wurtzite SiC, +0.75% biaxial strain in the (0001) plane by DFT-PBE (remark: without LO-TO splitting) → top zone-centre optical mode 806 cm^-1 [lab value: unstrained SiC (3-layer polytype, F-43m): highest zone-centre phonon = 795 cm⁻¹ (Raman)]
wurtzite SiGe (space group P6$_{3}$mc, No. 186) by DFT (LDA) (remark: without LO-TO splitting) → top zone-centre optical mode 413 cm^-1 [lab value: Si0.5Ge0.5 (diamond-type random alloy, Fd-3m): highest zone-centre phonon = 490 cm⁻¹ (film, 300 K, Raman scattering)]
CsCl-type CsBr, +1.2% biaxial strain in the (110) plane by DFT-PBEsol (remark: without LO-TO splitting) → top zone-centre optical mode 70 cm^-1 [lab value: unstrained CsBr (Pm-3m): highest zone-centre phonon = 76.39 cm⁻¹ (measured phonon dispersion)]
Hg3 Se2 Te1 (space group Imm2, No. 44) by DFT (LDA) (remark: without LO-TO splitting) → top zone-centre optical mode 182 cm^-1
Hg3 S1 Se2 (space group I-4m2, No. 119) by DFT-PBE (remark: without LO-TO splitting) → top zone-centre optical mode 215 cm^-1
Cr1 Mo1 O6, two-dimensional (2D) nanosheet by PET-MAD-S 1.6 (machine-learned potential) (remark: without LO-TO splitting) → top zone-centre optical mode 1085 cm^-1
HfZr3O8 (space group Immm) by SevenNet-l3i5+D3(BJ) (machine-learned potential) (remark: without LO-TO splitting) → top zone-centre optical mode 769 cm^-1
Hf1 N4 Ta1 Ti2 (space group P2/m, No. 10) by PET-OMat-S (machine-learned potential) (remark: without LO-TO splitting) → top zone-centre optical mode 548 cm^-1